| Crystal | Space group | Case | Theory | Remark | Calculated band gap [eV] | experimental value |
|---|---|---|---|---|---|---|
| Y3C2I | P-3m1 | - | GW (G0W0@LDA) | - | 0.70 | - |
| molybdenum boride (MoB2) | P63/mmc | under biaxial strain of +4.5% in the (11-20) plane, other dimensions fixed | AM05 | - | 0.00 | unstrained MoB2 (phase not stated): band gap = 0 eV (a metal, no gap) |
| yttrium chloride (YCl3) | - | two-dimensional crystal | HSEsol | - | 6.53 | - |
| ZrSSe | - | two-dimensional crystal, strained +3% along both in-plane axes | GFN1-xTB (tight binding) | - | 0.83 | - |
| In2GaAlP4 | Cm | - | HSE06@PBE | - | 2.00 | Al0.25Ga0.25In0.5P (alloy, F-43m): band gap = 2.25 eV (disordered alloy, at direct-indirect crossover composition) |
| Mn | Fm-3m | - | PBE+rVV10L | doubtful | 0.00 | Mn (P4132): band gap = 0 eV (a metal, no gap) |
| Zn3SSeTe | P3m1 | - | HSE06 hybrid DFT | - | 1.30 | - |
| SnCd3Se3Te | P3m1 | at the lattice parameters of Cd3ZnSe3Te | PBEsol+D3(BJ) | - | 0.46 | - |
| WC-type NbN | P-6m2 | - | BLYP | - | 0.00 | NbN (δ, cubic, Fm-3m): band gap = 0 eV (a metal, no gap) |
| zinc vanadium oxide (ZnV2O6) | C2 | - | DFT (PBEsol) | - | 2.55 | ZnV2O6 (C2/m): band gap = 2.09 eV (powder, diffuse reflectance) |
| Mg3As2O8 | P21/c | - | DFT (PBE) | - | 3.66 | - |
| In2BN3 | P63mc | - | mBJ | - | 1.27 | - |
| rock-salt AgBr | Fm-3m | at a pressure of 2 GPa | GW (G0W0@PBE) | - | 1.75 | AgBr (Fm-3m) at ambient pressure: band gap = 2.5 eV (powder, UV-vis diffuse reflectance) |
| ScAl3O6 | R3 | - | DFT-LDA | - | 5.06 | - |
| W4Se7Te | P3m1 | - | PBE0@PBE | - | 1.74 | - |
| NaLaGe2O6 | I-42m | on the lattice of NaLaSn2O6 | DFT (PBEsol) | doubtful: the gap is so narrow that the bands may be crossed or inverted | 0.13 | - |